[SCAN] (11-20)-oriented rhombohedral ordered ZnSe0.8Te0.2 surface in R3m, rhombohedral, t_film = 4.0 Å (remark: doubtful: it includes the strain energy of another functional's geometry): specific surface energy = 0.30 J/m²
[revPBE] awaruite (Ni3Fe), (1 1 1) surface plane, t_film = 8.2 Å (remark: doubtful: it includes the strain energy of another functional's geometry): specific surface energy = 1.82 J/m²
[DFT (LDA)] rhombohedral Na2Ba6BiSbO12 in R-3, rhombohedral: isotropic aggregate V_P = 4.890 km s⁻¹, polycrystalline shear wave velocity = 2.640 km s⁻¹, elastic Debye temperature θ_D = 345.4 K
[DFT-PBEsol] BaSrAl2As2 in Pm, neutral Al vacancy (site 1 of 2), 24-atom cell: mean radial displacement of the defect's first coordination shell (positive outward) = 0.037 Å, maximum displacement of a host atom from its unrelaxed position = 0.409 Å
[DFT-PBE] orthorhombic CrVP2 in Imm2, orthorhombic: DOS near E_F (about ±0.2 eV) = 0.617 states/eV per atom, average Fermi velocity = 2.831 10⁵ m/s
[GFN1-xTB (tight binding)] monoclinic ScGaAl2P4 in Pm, monoclinic: volume per atom = 21.4 Å³ per atom
[PET-OMat-S (machine-learned potential)] TaNbCo4 in F-43m, neutral Co vacancy, 24-atom cell, from the pure elements: E_f = 1.88 eV
[DFT-PBE] (1 1 0)-oriented tetragonal TiMo4 surface in I4/m, tetragonal, t_film = 5.0 Å: DOS near E_F (about ±0.2 eV) = 0.965 states/eV per atom
[PET-MAD-S 1.6+D3(BJ) (machine-learned potential)] 3R-MoS2 in R3m, sheet, 3 layers: cleavage energy = 0.52 J/m²
[DFT-PBE] (1 1 1)-oriented L12 PdCu3 surface, t_film = 6.3 Å: vacuum work function = 4.94 eV
[DFT (LDA)] NiSi2 in Fm-3m, (111) surface, 15.7 Å film: vacuum work function = 4.79 eV [measured: NiSi2 (Fm-3m): work function 5.03 eV]
[DFT-PBE] monoclinic ordered WS0.5Se1.5 in P2/m, monoclinic, 2D sheet, 2-layer-thick film: ionization potential = 4.71 eV
[DFT-PBEsol] cubic BAs, neutral Li at an interstitial site (Li_{i}), 54-atom supercell, B-rich conditions (remark: doubtful: it includes the strain energy of another functional's geometry): E_f = 1.37 eV
[MACE-MPA-0 (machine-learned potential)] trigonal ordered Mg0.5Hg0.5Se in P3m1, trigonal: ΔE_f = -0.73 eV per atom
[DFT-PBE] (0 1 0)-oriented orthorhombic TiGeO4 surface in Cmmm, orthorhombic, t_film = 16.3 Å: nearest-neighbor distance averaged over all atoms = 1.897 Å, slab thickness between the outermost nuclei = 15.63 Å, minimum interatomic distance = 1.819 Å
[DFT-PBEsol] monoclinic Mg5ZnO6 in C2/m, monoclinic, Au substitutional on Mg (AuMg) (site 3 of 3), with 20% gold: lattice parameter a = 13.05 Å, cell length b = 3.075 Å, lattice parameter c = 6.302 Å, mean dopant-site bond length (CN = 6) = 2.321 Å, volume change per atom = 8.800 %
[DFT-PBE] diamond-cubic Ge in Fd-3m, cubic: DOS near E_F (about ±0.2 eV) = 0.030 states/eV per atom
[DFT-PBE] monoclinic Cd3ZnS2Se2 in Pm, monoclinic, In substitutional on Cd (InCd) (site 3 of 3), 1 out of 12: lattice parameter a = 7.335 Å, cell length b = 4.213 Å, lattice parameter c = 7.321 Å, mean dopant-site bond length (CN = 4) = 2.668 Å, volume change per atom = 1.146 %
[MACE-MPA-0 (machine-learned potential)] trigonal Ga6P5N in P31m, trigonal: G_H = 41.12 GPa, Hill-averaged Young's modulus = 104.2 GPa, maximum zone-centre phonon frequency ω_max of the modelled cell = 408.5 cm⁻¹, GaN–GaP mixing energy (P63mc endmembers as reference) = 78.83 meV/atom, ν_H = 0.267, empirical-model Hv = 6.209 GPa
[DFT-PBEsol] (1 0 0)-oriented tetragonal RuO2 surface in P42/mnm, tetragonal, t_film = 11.2 Å: nearest-neighbor distance averaged over all atoms = 1.918 Å, slab thickness between the outermost nuclei = 10.89 Å, minimum interatomic distance = 1.888 Å
[PET-MAD-S 1.6 (machine-learned potential)] (11-20)-oriented hcp Re surface, t_film = 12.4 Å: specific surface energy = 3.54 J/m²
[HSE06@PBE] trigonal WSSe in P-3m1, trigonal: theoretical minimum direct band gap = 2.238 eV [measured: WSSe (alloy, P63/mmc): optical gap 1.77 eV (1 layer, micro-photoluminescence peak)]
[DFT-PBEsol] ZrTiSi4 in F222, (110) surface, 6.4 Å film: nearest-neighbor distance averaged over all atoms = 2.496 Å, slab thickness between the outermost nuclei = 5.615 Å, minimum interatomic distance = 2.431 Å
[MACE-MPA-0 (machine-learned potential)] orthorhombic CoLiO4 in Cmmm, orthorhombic (remark: doubtful: it relaxed to a cell whose proportions differ from the given one's by over 8%): volume per atom = 10.5 Å³ per atom
[DFT-PBEsol] rhombohedral Ge5Si7 in R3, rhombohedral: single-crystal elastic constant C13 = 32.52 GPa, single-crystal elastic constant C33 = 192.2 GPa, single-crystal elastic constant C44 = 43.91 GPa
[DFT-PBE] rhombohedral ScTiH4 in R-3m, rhombohedral: DOS near E_F (about ±0.4 eV) = 0.324 states/eV per atom
[PET-MAD-S 1.6 (machine-learned potential)] rhombohedral Sb in R-3m, (11-20) surface, 17.3 Å film: specific surface energy = 0.56 J/m²
[DFT-PBEsol] CuZnAsBr in R3m, sheet, 2 layers: DOS near E_F (about ±0.2 eV) = 0.246 states/eV per atom
[PW91] (1 1 1)-oriented cubic Ni surface in Fm-3m, cubic, t_film = 10.0 Å: magnetization M = 0.64 μB per atom
[HSE06@PBE] tetragonal GeS2 in P42/nmc, tetragonal, 2D sheet, 3-layer-thick film: theoretical band gap E_g = 2.29 eV [measured: bulk GeS2 (phase not stated): band gap 3.4 eV]
[DFT-r2SCAN] orthorhombic PbF2: volume per atom = 15.9 Å³ per atom [measured: volume 16.01 Å³/atom (diffraction)]
[PET-OMAD-S (machine-learned potential)] tetragonal MoGeSi in I4mm, tetragonal: ΔE_f = -0.40 eV per atom